DFT results

TiGe<sub>2</sub> in P6<sub>2</sub>22, (0001) face, film thickness 11.3 Å by r²SCAN → calculated E<sub>g</sub> 0.00 eV [expt.: bulk TiGe2 (Fddd): band gap 0 eV (metallic, no gap)]
BaSrNiH<sub>4</sub> in Cmcm by GGA-PBEsol → calculated E<sub>g</sub> 0.64 eV
Al<sub>2</sub>Mo<sub>4</sub>W in R3m by r2SCAN+D3(BJ) → calculated E<sub>g</sub> 0.00 eV
Au<sub>4</sub>Ag<sub>3</sub>In<sub>2</sub>, thin film exposing the (001) face, roughly 8 angstroms thick, using the ordered phase's crystallographic axes, outermost silver atoms replaced by copper by HSE → calculated E<sub>g</sub> 0.00 eV
Cr<sub>3</sub>B<sub>2</sub> in P4/mbm by LDA → calculated E<sub>g</sub> 0.00 eV [expt.: Cr3B2 (phase not stated): band gap 0 eV (metallic, no gap)]
FeCo<sub>5</sub> in P-62m by HSE → calculated E<sub>g</sub> 0.00 eV
Ti<sub>2</sub>TaGe<sub>2</sub> in P4/mbm by HSE03+SOC → calculated E<sub>g</sub> 0.00 eV
SrZn2Al5 in Immm, (010) surface, 7.3 Å film by HSE → calculated E<sub>g</sub> 0.00 eV
AlNbO<sub>4</sub> in C2/c, (010) face, film thickness 15.1 Å by HSE → calculated E<sub>g</sub> 4.28 eV
Ga in Cmcm, (010) face, film thickness 8.0 Å by HSE → calculated E<sub>g</sub> 0.00 eV [expt.: bulk Ga (phase not stated): band gap 0 eV (a metal, no gap)]
ThPd2Ge2 in I4/mmm, (100) surface, 8.5 Å film by MS-PBEl → calculated E<sub>g</sub> 0.00 eV
LaSc5Al4 in P4/mmm, (101) surface, 13.2 Å film by vdW-DF3-opt2 → calculated E<sub>g</sub> 0.00 eV
Mg<sub>2</sub>Zn<sub>3</sub>Se<sub>2</sub>Te<sub>3</sub> in R3m, (11-20) face, film thickness 6.4 Å by HSE → calculated E<sub>g</sub> 2.78 eV
CuGeO<sub>3</sub> in P2<sub>1</sub>/c, (010) face, film thickness 6.8 Å by HSE → calculated E<sub>g</sub> 3.32 eV [expt.: bulk CuGeO3 (orthorhombic chain germanate, Pmma): band gap 3.5 eV (optical absorption)]
Pd<sub>5</sub>Te in C2/m, (010) face, film thickness 4.0 Å by HSE → calculated E<sub>g</sub> 0.00 eV [expt.: bulk Pd5Te (phase not stated): band gap 0 eV (a metal, no gap)]
BiNO<sub>4</sub> in Aem2, atomically thin sheet, number of layers: 2 by SG4 → calculated E<sub>g</sub> 2.78 eV